{"compound": "CrI2", "space_group": "#148", "method": "r²SCAN+rVV10", "maximum local magnetic moment [μB]": 3.83, "saturation magnetic polarisation Js [T]": 0.49, "spin polarization ratio at the Fermi energy (absolute value) [%]": 100, "energy of the lowest non-ferromagnetic order relative to the ferromagnetic state [meV per magnetic atom]": 11, "experimental value": "CrI2 (Cmc21): ordered moment = 2.95 μB (for Cr, 8 K, time-of-flight neutron powder diffraction)"}
{"compound": "AgMnVO4", "space_group": "Pc", "method": "r2SCAN", "maximum local magnetic moment [μB]": 3.87, "saturation magnetic polarisation Js [T]": 0.00, "energy of the lowest non-ferromagnetic order relative to the ferromagnetic state [meV per magnetic atom]": -14}
{"compound": "CrNiSi", "space_group": "#74", "method": "r2SCAN", "maximum local magnetic moment [μB]": 3.06, "saturation magnetic polarisation Js [T]": 0.00, "spin polarization ratio at the Fermi energy (absolute value) [%]": 0.0, "energy of the lowest non-ferromagnetic order relative to the ferromagnetic state [meV per magnetic atom]": -390.7}
{"compound": "Fe2ScNbO6", "space_group": "P1", "method": "r²SCAN+U", "maximum local magnetic moment [μB]": 3.45, "saturation magnetic polarisation Js [T]": 0.00, "energy of the lowest non-ferromagnetic order relative to the ferromagnetic state [meV per magnetic atom]": -3}
{"compound": "Zn3FeTeSe3", "space_group": "#25", "method": "r2SCAN", "maximum local magnetic moment [μB]": 3.27, "saturation magnetic polarisation Js [T]": 0.00, "energy of the lowest non-ferromagnetic order relative to the ferromagnetic state [meV per magnetic atom]": -68}
{"compound": "TaMnCo2Sb2", "space_group": "#122", "method": "PBE", "maximum local magnetic moment [μB]": 3.64, "saturation magnetic polarisation Js [T]": 0.45, "spin polarization ratio at the Fermi energy (absolute value) [%]": 100, "energy of the lowest non-ferromagnetic order relative to the ferromagnetic state [meV per magnetic atom]": 66}
{"compound": "SrMn3O6", "space_group": "#146", "method": "r2SCAN", "maximum local magnetic moment [μB]": 3.84, "saturation magnetic polarisation Js [T]": 0.53, "energy of the lowest non-ferromagnetic order relative to the ferromagnetic state [meV per magnetic atom]": -34}
{"compound": "CoFeGaO4", "space_group": "#74", "method": "r²SCAN+U", "maximum local magnetic moment [μB]": 4.01, "saturation magnetic polarisation Js [T]": 0.00, "energy of the lowest non-ferromagnetic order relative to the ferromagnetic state [meV per magnetic atom]": -1, "experimental value": "CoFeGaO4 (spinel, Fd-3m): saturation moment per atom = 0.439 μB (quenched)"}
{"compound": "BeCr2S4", "space_group": "#74", "method": "r2SCAN", "remark": "the magnetic order is undecided", "maximum local magnetic moment [μB]": 2.72, "saturation magnetic polarisation Js [T]": 0.00, "energy of the lowest non-ferromagnetic order relative to the ferromagnetic state [meV per magnetic atom]": -8}
{"compound": "BaFeO2", "space_group": "Fmm2", "method": "r²SCAN+U", "maximum local magnetic moment [μB]": 3.32, "saturation magnetic polarisation Js [T]": 0.00, "energy of the lowest non-ferromagnetic order relative to the ferromagnetic state [meV per magnetic atom]": -77}
{"compound": "Mg2CrN3", "space_group": "#36", "method": "r2SCAN", "maximum local magnetic moment [μB]": 0.90, "saturation magnetic polarisation Js [T]": 0.17, "energy of the lowest non-ferromagnetic order relative to the ferromagnetic state [meV per magnetic atom]": 4}
{"compound": "CeIrSi", "space_group": "#198", "method": "r2SCAN", "remark": "the magnetic order is undecided", "maximum local magnetic moment [μB]": 0.92, "saturation magnetic polarisation Js [T]": 0.00, "spin polarization ratio at the Fermi energy (absolute value) [%]": 0.0, "energy of the lowest non-ferromagnetic order relative to the ferromagnetic state [meV per magnetic atom]": -1}
{"compound": "MgMnNi4", "space_group": "#216", "method": "r2SCAN", "maximum local magnetic moment [μB]": 4.01, "saturation magnetic polarisation Js [T]": 0.93, "spin polarization ratio at the Fermi energy (absolute value) [%]": 55, "energy of the lowest non-ferromagnetic order relative to the ferromagnetic state [meV per magnetic atom]": 32.1}
{"compound": "Ti3FeB5", "space_group": "#164", "method": "r2SCAN", "remark": "the magnetic order is undecided", "maximum local magnetic moment [μB]": 2.88, "saturation magnetic polarisation Js [T]": 0.00, "spin polarization ratio at the Fermi energy (absolute value) [%]": 0.0, "energy of the lowest non-ferromagnetic order relative to the ferromagnetic state [meV per magnetic atom]": -1}
{"compound": "KMo2F7", "space_group": "P2/m", "method": "r2SCAN", "maximum local magnetic moment [μB]": 1.09, "saturation magnetic polarisation Js [T]": 0.00, "energy of the lowest non-ferromagnetic order relative to the ferromagnetic state [meV per magnetic atom]": -170.2}
{"compound": "Rb3Mn2OsH9", "space_group": "#166", "method": "HSE06+D3", "maximum local magnetic moment [μB]": 3.83, "saturation magnetic polarisation Js [T]": 0.00, "energy of the lowest non-ferromagnetic order relative to the ferromagnetic state [meV per magnetic atom]": -10}
{"compound": "Ti3V2Sn3", "space_group": "P63/mcm", "method": "r2SCAN", "maximum local magnetic moment [μB]": 1.74, "saturation magnetic polarisation Js [T]": 0.00, "spin polarization ratio at the Fermi energy (absolute value) [%]": 0.0, "energy of the lowest non-ferromagnetic order relative to the ferromagnetic state [meV per magnetic atom]": -187}
{"compound": "Ti2VN3", "space_group": "#71", "method": "PBE", "maximum local magnetic moment [μB]": 0.60, "saturation magnetic polarisation Js [T]": 0.00, "spin polarization ratio at the Fermi energy (absolute value) [%]": 0.0, "energy of the lowest non-ferromagnetic order relative to the ferromagnetic state [meV per magnetic atom]": -10}
{"compound": "CaFeO3", "space_group": "#62", "method": "r2SCAN", "maximum local magnetic moment [μB]": 3.44, "saturation magnetic polarisation Js [T]": 0.00, "energy of the lowest non-ferromagnetic order relative to the ferromagnetic state [meV per magnetic atom]": -6, "experimental value": "ordered moment = 3.5 μB (for Fe, the larger of two Fe moments, in a spiral model, at 15 K, by neutron diffraction, on a powder)"}
{"compound": "AgCrP2Se6", "space_group": "#43", "method": "PBE", "maximum local magnetic moment [μB]": 2.71, "saturation magnetic polarisation Js [T]": 0.15, "energy of the lowest non-ferromagnetic order relative to the ferromagnetic state [meV per magnetic atom]": 6}
{"compound": "LiMnAlAs2", "space_group": "#115", "method": "r2SCAN", "maximum local magnetic moment [μB]": 3.90, "saturation magnetic polarisation Js [T]": 0.00, "energy of the lowest non-ferromagnetic order relative to the ferromagnetic state [meV per magnetic atom]": -235.2}
{"compound": "Co5Pd", "space_group": "#129", "method": "r2SCAN", "remark": "the magnetic order is undecided", "maximum local magnetic moment [μB]": 2.13, "saturation magnetic polarisation Js [T]": 1.66, "spin polarization ratio at the Fermi energy (absolute value) [%]": 71, "energy of the lowest non-ferromagnetic order relative to the ferromagnetic state [meV per magnetic atom]": 3}
{"compound": "Li9Cr3N8", "space_group": "Pmm2", "method": "r2SCAN", "maximum local magnetic moment [μB]": 1.64, "saturation magnetic polarisation Js [T]": 0.00, "energy of the lowest non-ferromagnetic order relative to the ferromagnetic state [meV per magnetic atom]": -20}
{"compound": "Mn3Rh", "space_group": "#71", "method": "r2SCAN", "maximum local magnetic moment [μB]": 3.77, "saturation magnetic polarisation Js [T]": 0.00, "spin polarization ratio at the Fermi energy (absolute value) [%]": 0.0, "energy of the lowest non-ferromagnetic order relative to the ferromagnetic state [meV per magnetic atom]": -236, "experimental value": "Mn3Rh (Pm-3m): ordered moment = 3.5 μB (for Mn, triangular structure, neutron diffraction)"}
{"compound": "AgNiMn3O8", "space_group": "R-3m", "method": "r²SCAN+U", "maximum local magnetic moment [μB]": 2.70, "saturation magnetic polarisation Js [T]": 0.73, "spin polarization ratio at the Fermi energy (absolute value) [%]": 100, "energy of the lowest non-ferromagnetic order relative to the ferromagnetic state [meV per magnetic atom]": 7}
{"compound": "CaMnF5", "space_group": "#71", "method": "r²SCAN+U", "remark": "the magnetic order is undecided", "maximum local magnetic moment [μB]": 3.27, "saturation magnetic polarisation Js [T]": 0.45, "energy of the lowest non-ferromagnetic order relative to the ferromagnetic state [meV per magnetic atom]": 0.0}
{"compound": "EuSbO4", "space_group": "#13", "method": "r2SCAN", "maximum local magnetic moment [μB]": 5.93}
{"compound": "ZrCo2Be2", "space_group": "#139", "method": "r2SCAN", "maximum local magnetic moment [μB]": 0.74, "saturation magnetic polarisation Js [T]": 0.00, "spin polarization ratio at the Fermi energy (absolute value) [%]": 0.0, "energy of the lowest non-ferromagnetic order relative to the ferromagnetic state [meV per magnetic atom]": -14.5}
{"compound": "Ni9Ga", "space_group": "#83", "method": "PBE", "maximum local magnetic moment [μB]": 0.56, "saturation magnetic polarisation Js [T]": 0.43, "spin polarization ratio at the Fermi energy (absolute value) [%]": 72, "energy of the lowest non-ferromagnetic order relative to the ferromagnetic state [meV per magnetic atom]": 21}
{"compound": "Ca2Ag(PO4)2", "space_group": "#2", "method": "r2SCAN", "maximum local magnetic moment [μB]": 0.44, "saturation magnetic polarisation Js [T]": 0.00, "energy of the lowest non-ferromagnetic order relative to the ferromagnetic state [meV per magnetic atom]": -43}
{"compound": "NpPd2Si2", "space_group": "#139", "method": "r2SCAN", "maximum local magnetic moment [μB]": 3.72, "saturation magnetic polarisation Js [T]": 0.00, "spin polarization ratio at the Fermi energy (absolute value) [%]": 0.0, "energy of the lowest non-ferromagnetic order relative to the ferromagnetic state [meV per magnetic atom]": -28}
{"compound": "CaCrF4", "space_group": "P-1", "method": "r²SCAN+U", "maximum local magnetic moment [μB]": 3.04, "saturation magnetic polarisation Js [T]": 0.00, "energy of the lowest non-ferromagnetic order relative to the ferromagnetic state [meV per magnetic atom]": -21.9}